Q: What does PET-OMat-S+D3(BJ) (machine-learned potential) give for Rb$_{2}$SnO$_{2}$ (space group P2$_{1}$2$_{1}$2$_{1}$, No. 19) ((001) in-plane biaxial strain of -1.5%, no out-of-plane cell relaxation)?
A: The strain energy is 2.205 meV/atom and the mean in-plane stress σ$_{∥}$ (positive = tensile) is -1.000 GPa.

Task: estimate the PBEsol result for NaBiTi2O6 (space group C2/m).
Answer: lowest q = 0 optical phonon frequency ν$_{opt}$ (minus sign if imaginary) -31.80 1/cm, relative permittivity ε$_{r}$ (electronic contribution, averaged over directions) 4.633 and zero-frequency electronic refractive index (directional average) 2.152
As measured, Na0.5Bi0.5TiO3 (alloy, R3c) has a refractive index of 2.346 (film, at 2066 nm, ellipsometry).

Q: What does PBE+D3(BJ) give for gray selenium (Se) (+0.8% (0001) biaxial strain)?
A: The computed lowest direct band-gap energy E$_{dir}$ is 0.593 eV.
As measured, unstrained Se (P3221) has a smallest direct gap of 1.95 eV (at an unstated temperature).

Q: What does PBEsol give for ZrZn2Al (space group P4/mmm)?
A: The formation energy is -0.42 eV per atom.